crystal & space group & system & functional & remark & result & measured \\
\hline
MgCaCl4 & - & sheet & HSE06 hybrid DFT & - & computed band gap 6.88 eV & - \\
Cu3Au-type MnNi$_3$ & - & -2.25% biaxial strain in the (001) plane & DFT (PBE) & - & net moment 1.22 μB/atom & unstrained MnNi3 (Cu3Au type, Pm-3m): saturation moment per atom 1.1 μB (0 K, ordered) \\
HfZrN$_2$ & R-3m & -2.25% biaxial strain in the (0001) plane & DFT (PBEsol) & - & lattice constant a 3.120 Å; lattice constant c 16.05 Å; density 10.96 g/cm³; mean distance to the nearest neighbour 2.226 Å; shortest distance from N to its first shell of neighbours 2.208 Å; longest distance from N to its first shell of neighbours 2.280 Å & - \\
Ca$_2$PdO$_2$Cl$_2$ & I4/mmm & - & DFT (PBE) & - & volume 17.6 Å³/atom & - \\
η-AuSn$_4$ & Ccce & -0.75% biaxial strain in the (010) plane & DFT (PBEsol) & - & volume 24.8 Å³/atom & unstrained AuSn4 (Aea2): volume 24.84 Å³/atom (diffraction) \\
CoPbH$_3$ & Cmcm & - & r2SCAN meta-GGA & - & density of states within about 0.2 eV of the Fermi level 0.463 states/eV per atom & - \\
2H-SiC & P6$_3$mc & -0.8% biaxial strain in the (10-10) plane & DFT (PBEsol) & - & mean electron mass 0.35 m_e & unstrained SiC (phase not stated): electron mass 0.6 m_e (mean value) \\
Pt$_2$NiCu$_9$ & P4/mmm & +1.2% shear strain between [001] and [100] & DFT (PBE) & doubtful & density of states within about 0.4 eV of the Fermi level 0.467 states/eV per atom & - \\
Mo$_2$SeTe$_3$ & P3m1 & -2% uniaxial strain along [0001] & rev-vdW-DF2 & - & lattice constant a 3.482 Å; lattice constant c 13.52 Å; density 7.650 g/cm³; mean distance to the nearest neighbour 2.670 Å; shortest distance from Se to its first shell of neighbours 2.568 Å; longest distance from Se to its first shell of neighbours 2.568 Å & - \\
TiMoN & P3m1 & - & SevenNet-l3i5 (machine-learned potential) & without LO-TO splitting & top optical phonon 542 cm-1 & - \\
AlBP$_2$ & C2/m & - & rev-vdW-DF2 & - & volume 15.1 Å³/atom & - \\
GaAl$_5$P$_3$As$_3$ & P3m1 & +2% biaxial strain in the (0001) plane & PET-OMat-S (machine-learned potential) & - & volume 22.9 Å³/atom & - \\
MoRe & Pm-3m & - & DFT (PBE) & - & density 15.24 g/cm³; mean distance to the nearest neighbour 2.713 Å; lattice constant a 3.133 Å; shortest distance from Mo to another atom 2.713 Å & - \\
Fe$_4$CoPtNi$_2$ & P4/mmm & - & MACE-MPA-0 (machine-learned potential) & - & shear modulus (Hill average) 78.12 GPa; Young's modulus (Hill average) 205.0 GPa; elastic constant C11 221.9 GPa; elastic constant C12 139.2 GPa; elastic constant C13 160.9 GPa; elastic constant C33 302.2 GPa & - \\
AgGaSSe & - & nanosheet & DFT (PBE) & doubtful & work function 5.37 eV & - \\
costibite CoSbS & Pmn2$_1$ & at 7.5 GPa & DFT (PBEsol) & - & density of states within about 0.2 eV of the Fermi level 0.158 states/eV per atom & - \\
LiInO$_2$ & P4/mmm & - & vdW-DF2 & - & volume 11.6 Å³/atom & - \\
B$_2$Al$_2$Sb$_3$As & R3m & - & DFT (PBE) & - & density 4.689 g/cm³; mean distance to the nearest neighbour 2.394 Å; lattice constant a 3.981 Å; lattice constant c 39.93 Å; mean distance from the B site to its 4 nearest neighbours 2.364 Å & - \\
WSSe & P-6m2 & +2.4% biaxial strain in the (0001) plane & r2SCAN+D3(BJ) & - & volume 19.9 Å³/atom & - \\
Hf3Ti2N5 & C2/m & -1.5% biaxial strain in the (100) plane & DFT (PBE) & - & volume 10.8 Å³/atom & - \\
RbLiS2 & P3m1 & - & PBE+D3 & - & computed band gap 1.39 eV & - \\
SnGeSe$_4$ & P-3m1 & - & r2SCAN+rVV10 & - & density of states within about 0.4 eV of the Fermi level 0.197 states/eV per atom & - \\
ZrTiWSi6 & P2 & -1.5% biaxial strain in the (001) plane & rev-vdW-DF2 & - & density of states within about 0.2 eV of the Fermi level 0.244 states/eV per atom & - \\
TiSiC$_2$ & R3m & -2% biaxial strain in the (0001) plane & r2SCAN meta-GGA & - & volume 11.4 Å³/atom & - \\
BaPbSn$_2$O$_6$ & Amm2 & -1% biaxial strain in the (001) plane & HSE06 hybrid DFT & - & computed band gap 2.85 eV & - \\
InAl$_3$C$_3$ & P-6m2 & - & PET-MAD-S 1.6 (machine-learned potential) & - & elastic constant C11 232.0 GPa; elastic constant C12 110.2 GPa; elastic constant C13 47.06 GPa; elastic constant C33 272.3 GPa; elastic constant C44 -4.73 GPa & - \\
HfWO$_5$ & Pm & +1% biaxial strain in the (100) plane & DFT (PBE) & - & energy relative to the unstrained cell 1.606 meV/atom; mean in-plane stress, positive in tension 2.067 GPa & - \\
PtAl$_3$ & R-3m & on the lattice of NiAl3 & DFT (PBE) & - & density of states within about 0.2 eV of the Fermi level 0.312 states/eV per atom; mean Fermi velocity 7.575 10⁵ m/s & - \\
GaAlSb$_2$ & R3m & - & DFT-LDA & - & computed band gap 0.17 eV & - \\
GeTiO$_4$ & F-43m & - & DFT (PBEsol) & doubtful & hole mass (harmonic mean over directions) 2.266 m_e & - \\
ReO3-type WO$_3$ & - & - & PET-MAD-S 1.6 (machine-learned potential) & - & volume 13.7 Å³/atom & WO3 (P21/c): volume 13.22 Å³/atom (diffraction) \\
Zr2TiMoN4 & I-4m2 & -1% biaxial strain in the (001) plane & r2SCAN meta-GGA & - & density of states within about 0.2 eV of the Fermi level 0.546 states/eV per atom; energy relative to the unstrained cell 4.568 meV/atom; mean in-plane stress, positive in tension -6.886 GPa & - \\